Simulation summary

compound & space group & system & theory & remark & result & measured \\
\hline
monoclinic hafnium oxide & - & P = 3 GPa & WC & - & volume per atom 11 Å^3/atom & HfO2 (P21/c) at ambient pressure: volume 11.53 Å³/atom (diffraction) \\
SrPbPI & Pmm2 & on the lattice of BaPbPI & DFT (PBE) & doubtful: the gap is so narrow that the bands may be crossed or inverted & calculated bandgap energy 0.1 eV & - \\
Al2W3Zr3C4 & P-3m1 & - & PET-OMat-S (machine-learned potential) & - & formation energy from the elements -0.4 eV atom⁻¹ & - \\
ScNiBi & F-43m & on the lattice of ScNiSb & DFT-LDA & - & largest atomic spin magnetic moment 0.000 μB & - \\
Hf2FeLiO6 & Amm2 & - & LAK & not the ground state; doubtful & effective mass of electrons 4.90 m_0 & - \\
KLiBi2O6 & R32 & -3% uniaxial strain along [1-100] & DFT-LDA & - & strain energy -13.27 meV atom⁻¹; σ (uniaxial, tension positive) -5.206 GPa & - \\
TiSi & Cmmm & +2% uniaxial strain along [010] & DFT (PBE) & - & DOS within ~0.2 eV of E_F 0.619 states/eV per atom; strain energy 1.689 meV atom⁻¹; σ (uniaxial, tension positive) 1.721 GPa & - \\
TiZrSi2 & Pmmn & - & DFT (PBEsol) & - & DOS within ~0.2 eV of E_F 0.422 states/eV per atom & - \\
AsNbO4 & Pna21 & - & DFT (PBEsol) & - & cell length a 5.440 Å; b 4.899 Å; c-axis length 11.81 Å; density 4.890 g/cm³; mean NN distance 1.856 Å; shortest center-to-vertex distance in the Nb coordination polyhedron 1.843 Å & - \\
GeSnSi4N8 & P1 & uniaxial [100] strain of -1.2% & DFT (PBEsol) & doubtful & hole eff. mass (directional harmonic avg.) 1.237 m_0 & - \\
TiV3Li3O8 & P21/c & - & PBE+U & - & volume per atom 10 Å^3/atom & - \\
FeSb2 & I4/mcm & - & rVV10 & not the ground state; doubtful & formation energy from the elements 0.3 eV atom⁻¹ & FeSb2 (Pnnm): formation enthalpy -15.1 kJ/mol (298 K) \\